In the lab, BaCa(CO3)2 (P21/m) shows a highest zone-centre phonon of 1511 cm⁻¹ (295 K, Raman scattering). When paralstonite barium calcium carbonate is calculated with r2SCAN (remark: without LO-TO splitting), the top optical phonon is 1516 cm-1. We ran r2SCAN on inverse spinel magnesium orthostannate (space group Imma) (remark: without LO-TO splitting) and found that its top optical phonon is 656 cm-1. In the lab, ZnCo2O4 (spinel, Fd-3m) shows a highest zone-centre phonon of 686.31 cm⁻¹ (A1g, highest Raman mode, cation-disordered electrodeposited film, Raman spectroscopy). We ran r2SCAN+U on spinel zinc cobaltite (remark: without LO-TO splitting) and found that its top optical phonon is 730 cm-1. When orthorhombic BiAsS$_{3}$ (space group Pnma) is calculated with r2SCAN+rVV10 (remark: without LO-TO splitting), the top optical phonon is 332 cm-1. We ran r2SCAN on tetragonal NbGdNaKO$_{5}$ (space group P4/nmm) (remark: without LO-TO splitting) and found that its top optical phonon is 803 cm-1. When Zr2Fe (space group I4/mcm) is calculated with r2SCAN (remark: without LO-TO splitting), the top optical phonon is 203 cm-1. When tetragonal Tb$_{4}$Na$_{5}$Si$_{4}$O$_{16}$F (space group I$\bar{4}$) is calculated with r2SCAN (remark: without LO-TO splitting), the top optical phonon is 975 cm-1. We ran r2SCAN on rhombohedral YSc$_{3}$B$_{4}$O$_{12}$ (space group R32) (remark: without LO-TO splitting) and found that its top optical phonon is 1288 cm-1.